According to Stillinger-Weber (force field), ordered CdS<sub>0.8</sub>Se<sub>0.2</sub> (I-4) has a bulk elastic modulus of 59 GPa.

At the MACE-MPA-0 (machine-learned potential) level, TiPH (F-43m) shows an elastic stiffness constant C<sub>11</sub> of 107.6 GPa, an elastic stiffness constant C<sub>12</sub> of 85.44 GPa and an elastic stiffness constant C<sub>44</sub> of -130.9 GPa.

At the MS-PBEl level, Cs<sub>3</sub>AgAuI (I4/mmm) shows a m<sub>e</sub>* of 0.42 m0.

According to HSE, Mo<sub>2</sub>Nb<sub>2</sub>CN<sub>3</sub> (Pmm2) has a calculated band gap of 0.00 eV.

According to GGA-PBEsol, ZrVSb (I4/mmm) has a bulk elastic modulus of 138 GPa.

At the DFT-LDA level, GeSe (germanium selenide) (R-3m) (remark: without LO-TO splitting) shows a highest-frequency Γ mode without LO–TO splitting of 251 cm-1. Experiment gives GeSe (gamma, hexagonal layered, P63mc) a highest zone-centre phonon of 269 cm⁻¹ (Raman spectroscopy).

According to GGA-PBEsol, Zr<sub>3</sub>MoIr<sub>2</sub> (Cmmm) (same cell size and shape as Ti<sub>3</sub>MoIr<sub>2</sub>) has a N(E) within ~0.2 eV of E<sub>F</sub> of 0.447 states/eV per atom.

At the HSE level, VN (vanadium nitride) (I4<sub>1</sub>md) shows a calculated smallest valence-to-conduction band gap at the same k-point of 0.616 eV.

According to GGA-PBEsol, CdGaAsSe (R3m) has an atomic volume of 25.1 A^3/atom.

At the RPA@r²SCAN level, In2BiPO8 (Immm) shows a formation enthalpy of -1.46 eV atom⁻¹.

According to r²SCAN, SrCaBi2O6 (R3) (-0.75% biaxial strain in the (10-10) plane) has a unit-cell parameter c of 14.44 Å, a mass per unit volume of 7.047 g/cm3, an average nearest-neighbor distance of 2.179 Å, a smallest first-neighbour distance of strontium of 2.485 Å, a longest Sr–X distance (X = first-shell neighbor) of 2.758 Å and an ε<sub>⊥</sub> (normal to the (10-10) plane) of 0.639 %.

According to GGA-PBEsol, CuAu-type copper indium sulfide (under biaxial strain of +3% in the (100) plane) has an atomic volume of 21.5 A^3/atom. Experimentally, unstrained CuInS2 (I-42d) has a volume of 21.04 Å³/atom (diffraction).

According to BLYP, PBiO<sub>5</sub> (C2/c) has a m<sub>e</sub>* of 1.11 m0.

According to GGA-PBEsol, MgIn2 (R32) has an intrinsic resistivity at 300 K of 10.7 uOhm cm.

According to HSE, LuInC3N6 (R3c) has a m<sub>e</sub>* of 0.81 m0.

At the mBEEF level, HfInSn (Cmcm) shows a N(E) within ~0.2 eV of E<sub>F</sub> of 0.472 states/eV per atom.

According to PBEsol+DMFT, Ti<sub>2</sub>O (dititanium oxide) (Cmcm) has a largest local d moment surviving at long times in the paramagnet of 0.146 Bohr magnetons, a largest instantaneous d-shell magnetic moment of 1.584 Bohr magnetons and a quasiparticle mass enhancement 1/Z of 1.267.

According to SCAN, SrAg<sub>2</sub>S<sub>2</sub> (P-3m1) has a formation enthalpy of -1.05 eV atom⁻¹.

At the HSE12s level, FeSn<sub>4</sub> (I4/mmm) shows a N(E) within ~0.4 eV of E<sub>F</sub> of 0.237 states/eV per atom.

According to GGA-PBEsol, RbHgAlF<sub>6</sub> (P312) has an elastic stiffness constant C<sub>33</sub> of 28.53 GPa, an elastic stiffness constant C<sub>44</sub> of 11.57 GPa, a Poisson's ratio (Hill) of 0.343, a polycrystalline longitudinal sound velocity of 3.231 km/s, a S-wave velocity of the polycrystalline material of 1.579 km/s and a Debye temperature from elastic constants of 203.2 K.

At the revTPSS level, ordered Hf<sub>0.25</sub>Ti<sub>0.5</sub>Zr<sub>0.25</sub>N (P3m1) shows a formation enthalpy of -1.72 eV atom⁻¹.

At the optB88-vdW level, Nb<sub>5</sub>Pt<sub>3</sub> (Cmmm) shows a formation enthalpy of -0.46 eV atom⁻¹.

According to r²SCAN, LaIr<sub>3</sub>Pt<sub>2</sub> (P6/mmm) has a mass per unit volume of 16.94 g/cm3, an average nearest-neighbor distance of 2.741 Å, a unit cell dimension a of 5.363 Å, a unit-cell parameter c of 4.352 Å and a mean distance d<sub>avg</sub> of the 6 nearest atoms from the Pt site of 2.670 Å.

At the PBEsol+D3(BJ) level, BaSnSb2O8 (P-3m1) shows a bulk elastic modulus of 65 GPa.